Calculated properties

MgO [P42/mnm] by PET-OMat-S (machine-learned potential) => elastic constant C44 48.47 GPa, Poisson's ratio (Hill average) 0.332; vs expt.: MgO (Fm-3m): Poisson's ratio = 0.185 (isotropic average of measured elastic constants)
In3GaAs4 [P3m1] by MACE-MPA-0 (machine-learned potential) => elastic constant C44 21.30 GPa, Poisson's ratio (Hill average) 0.305, Vickers hardness (empirical estimate) 3.559 GPa, longitudinal speed of sound in a polycrystal 4.012 km/s, transverse speed of sound in a polycrystal 2.124 km/s, elastic Debye temperature 231.8 K